Calculated properties

PBE0 predicts that a Mg-for-Ca substitution (site 1 of 3) in Ca6Si2O (P21/c, No. 14) (1 in 24) has a calculated largest gap near E_F of 1.292 eV and a calculated E_LUMO − E_HOMO of 1.292 eV.
r2SCAN+D4 predicts that the (11-20) surface of Al2PAs (R-3m) (9.0 Å film) has a work function of 4.72 eV.
r2SCAN+rVV10 predicts that a neutral Fe antisite on the Mn site in Ti2MnFeRh2Al2 (P-4m2, No. 115) (32-atom cell) (remark: doubtful) has a N(E) within ~0.4 eV of E_F of 0.251 states/eV per atom, a near-E_F spin polarization of -15.32 %, a net magnetic moment of the simulation cell (spin only) of 2.986 μB and a maximum local spin moment of 3.569 μB.
rVV10 gives monoclinic aluminum niobate (C2/m, No. 12) a calculated E_g of 3.71 eV.
HSE06 hybrid DFT gives a neutral Ga antisite on the Zn site (site 3 of 4) in Zn7Ga3 (P-1, No. 2) (30-atom cell) a N(E) within ~0.4 eV of E_F of 0.228 states/eV per atom.
r2SCAN meta-GGA predicts that Sc3Co8Sn (P3m1) has an a of 4.850 Å and a unit cell dimension c of 8.109 Å.
PBEsol+SOC predicts that Ni4Au3(100) (I4/mmm, No. 139) (4.1 Å film) has a net spin moment of 0.42 μB/atom.
r2SCAN meta-GGA gives MoCo2(10-10) (P63/mmc, No. 194) (8.0 Å film) a net spin moment of 1.21 μB/atom.
DFT-LDA gives a neutral H interstitial in Sn2Ge3Si3 (Amm2) (32-atom cell, from the pure elements) (remark: doubtful: it includes the strain energy of another functional's geometry) a defect formation enthalpy ΔH_f of 0.96 eV.
SOGGA predicts that Ti5V3C2N2 (Cm, No. 8) (remark: doubtful: it includes the strain energy of another functional's geometry) has a formation energy from the elements of -0.99 eV/atom.
DFT-LDA predicts that Y4As3Sb (Cmmm, No. 65) has a N(E) within ~0.4 eV of E_F of 0.139 states/eV per atom.
SCAN predicts that MgHfTi2C (P4/mmm) has a N(E) within ~0.4 eV of E_F of 0.577 states/eV per atom.
DFT (PBEsol) predicts that an As-for-Ge substitution (site 2 of 5) in Si6CGe5 (Pm, No. 6) (1 in 20) has a N(E) within ~0.4 eV of E_F of 0.099 states/eV per atom.
PBE0 predicts that a neutral O interstitial in BaHSI (P63mc) (32-atom cell) has a calculated largest gap near E_F of 5.201 eV and a calculated E_LUMO − E_HOMO of 5.201 eV.
DFT (PBEsol) predicts that Pt2Ni3(101) (I4/mmm, No. 139) (7.9 Å film) has a calculated E_g of 0.00 eV.
r2SCAN+SOC predicts that an Ir-for-Al substitution (site 2 of 3) in MoAl5 (P6322, No. 182) (1 in 40) has a ΔE_sub of -0.11 eV.
r2SCAN meta-GGA gives Ir3RhAl4 (I4/mmm, No. 139) a formation energy from the elements of -1.07 eV/atom.
DFT-LDA gives a neutral vacancy on the Rb sublattice in Cs2RbK2CuSb2 (R-3m, No. 166) (32-atom cell) (remark: doubtful: the smearing may have much effect on the result) a net magnetic moment of the simulation cell (spin only) of 0.003 μB and a maximum local spin moment of 0.000 μB.
DFT (PBEsol) gives CsK2InBr4 (I4/mmm, No. 139) a volume per atom of 38.2 Å³/atom.
DFT-LDA predicts that TaRh2Zn (I4/mmm) has a N(E) within ~0.4 eV of E_F of 0.342 states/eV per atom.
HSE06 hybrid DFT gives the (110) surface of SrSnO3 (Cmcm) (9.2 Å film) a calculated E_g of 3.37 eV. As measured, bulk SrSnO3 (Pnma) has a band gap of 4.1 eV.
GAM predicts that a neutral S-on-Se antisite (3-fold site) in a sheet of Sb6S4Se2Te3 (30-atom cell) (remark: doubtful) has an electron affinity of 4.11 eV.
DFT (PBEsol) predicts that Cs2PuO2Br4 (C2/m, No. 12) has an average distance between Cs and its 11 nearest neighbours of 3.726 Å.
r2SCAN meta-GGA predicts that the (010) surface of Na2TiNi2S4 (C2/m) (5.2 Å film) has an electron affinity of 4.21 eV.
HSE06 hybrid DFT gives a Ge-for-Se substitution in chalcopyrite silver gallium selenide (I-42d, No. 122) (25% Ge) a calculated largest gap near E_F of 0.795 eV and a calculated E_LUMO − E_HOMO of 0.795 eV. In experiments on undoped AgGaSe2 (I-42d), the band gap is 1.8 eV (powder, optical band gap).
SevenNet-l3i5 (machine-learned potential) predicts that Al2Si2SO5 (Cm, No. 8) has a K_0 of 102 GPa.
DFT-LDA predicts that NbPd2 (Immm, No. 71) has a N(E) within ~0.2 eV of E_F of 0.627 states/eV per atom and a mean Fermi velocity ⟨v_F⟩ of 5.400 10⁵ m/s.
DFT-LDA gives AuSn3Sb (P21/c) a N(E) within ~0.4 eV of E_F of 0.416 states/eV per atom.
optPBE-vdW gives NbRu2Li (Fm-3m, No. 225) a volume per atom of 14.3 Å³/atom.
r2SCAN+D3(BJ) predicts that a 2D form of WMoSSe3 (P21/m, No. 11) (1 layer) has a cleavage energy E_cl of 0.45 J m-2.
DFT (PBEsol) gives a (110) film of VFeGa (about 10 Å thick, with Al for the outermost Ga) a N(E) within ~0.2 eV of E_F of 0.787 states/eV per atom, a near-E_F spin polarization of -4.65 % and a maximum local spin moment of 0.648 μB.
HSE03 gives a 2D form of PdSe6I2 (P-1, No. 2) (2 layers) a calculated E_g of 1.71 eV.